DFT results

crystal, space group, case, measured, functional, remark, result
MnCN2, R-3m, "As substituting for N, 1 in 16", "undoped MnCN2 (R-3m): band gap = 3.4 eV (powder, 295 K, N K-edge X-ray emission and absorption)", DFT (PBEsol), -, calculated largest gap near E_F 0.251 eV; calculated E_LUMO − E_HOMO 0.251 eV
Cs₂PdH₂, "I4/mmm, tetragonal", "neutral vacant H site, 25 atoms per supercell", -, revPBE0, -, calculated largest gap near E_F 1.802 eV; calculated E_LUMO − E_HOMO 1.802 eV; total magnetic moment per cell 1 μ_B; largest atomic spin magnetic moment 0.183 μ_B
HCrO₂, "Pc, monoclinic", -, "HCrO2 (phase not stated): optical gap = 3.0 eV (n-type inner layer of passive film on Cr, pH 8.5 buffer, photocurrent spectroscopy)", HSE06 hybrid DFT, -, calculated largest gap near E_F 4.581 eV; calculated E_LUMO − E_HOMO 4.581 eV; largest atomic spin magnetic moment 2.583 μ_B
MgCrF6, R-3, -, -, r2SCAN+rVV10, -, calculated largest gap near E_F 1.710 eV; calculated E_LUMO − E_HOMO 0.658 eV
Cd₆ZnS₂Se₅, "R3m, rhombohedral", -, -, r2SCAN+D3(BJ)-ATM, -, calculated largest gap near E_F 1.137 eV; calculated E_LUMO − E_HOMO 1.137 eV
HfTeSe₄, "C2/m, monoclinic", "neutral vacant Te site, 36 atoms per supercell", -, optB88-vdW, "doubtful: the cell, or its vacuum, may be too small for this result", calculated largest gap near E_F 0.525 eV; calculated E_LUMO − E_HOMO 0.525 eV
SrMg2CrN4, Pmn21, -, -, DFT-LDA, -, calculated largest gap near E_F 1.618 eV; calculated E_LUMO − E_HOMO 1.618 eV
HfS3, P21/m, "Re substituting for Hf, 1 in 8", "undoped HfS3 (ZrSe3 type, P21/m): optical gap = 2.8 eV (optical absorption)", HSE06+D3(BJ), -, calculated largest gap near E_F 0.634 eV; calculated E_LUMO − E_HOMO 0.000 eV
HfSnO₄, "Cmmm, orthorhombic", "neutral H interstitial, 48 atoms per supercell", -, HSE06 hybrid DFT, -, calculated largest gap near E_F 4.029 eV; calculated E_LUMO − E_HOMO 0.000 eV
WCl₂Br₂, "Immm, orthorhombic", "neutral W antisite on the Br site (site 1 of 2), 30 atoms per supercell", -, rev-vdW-DF2, doubtful, calculated largest gap near E_F 0.261 eV
Ga₂Al₃P₅, "I4̄m2, tetragonal", "Ge on the P site (site 1 of 3), substituted fraction x = 1/25", -, HSE06 hybrid DFT, -, calculated largest gap near E_F 1.740 eV; calculated E_LUMO − E_HOMO 0.099 eV; largest atomic spin magnetic moment 0.189 μ_B
Rb₂ScInCl₆, "R3̄, rhombohedral", -, -, r2SCAN0, -, calculated largest gap near E_F 4.986 eV; calculated E_LUMO − E_HOMO 4.986 eV
SnZnO2, Pm, -, -, HSE06 hybrid DFT, -, calculated largest gap near E_F 1.898 eV; calculated E_LUMO − E_HOMO 1.898 eV
orthorhombic copper zinc silicon sulfide, -, "Cr on the Si site, substituted fraction x = 1/4", "undoped Cu2ZnSiS4 (orthorhombic, wurtzite-derived, Pmn21): band gap = 3.04 eV", HSE06 hybrid DFT, -, calculated largest gap near E_F 1.157 eV; calculated E_LUMO − E_HOMO 1.131 eV; total magnetic moment per cell 2 μ_B; largest atomic spin magnetic moment 2.338 μ_B
potassium tetrafluoropalladate(II), "P4/mmm, tetragonal", "Cl on the F site, substituted fraction x = 1/16", -, HSE06 hybrid DFT, -, calculated largest gap near E_F 3.558 eV; calculated E_LUMO − E_HOMO 3.558 eV
thallium arsenic selenide, "R3m, rhombohedral", "neutral vacant Se site, 28 atoms per supercell", undoped Tl3AsSe3 (R3m): band gap = 1.3 eV, r2SCAN meta-GGA, -, calculated largest gap near E_F 0.609 eV; calculated E_LUMO − E_HOMO 0.373 eV